Calculated properties

* Bi2Ge3O9 in P63/m: HSE06+D3 cell volume per atom 14.7 Å³ per atom; vs observed: volume = 14.86 Å³/atom (diffraction)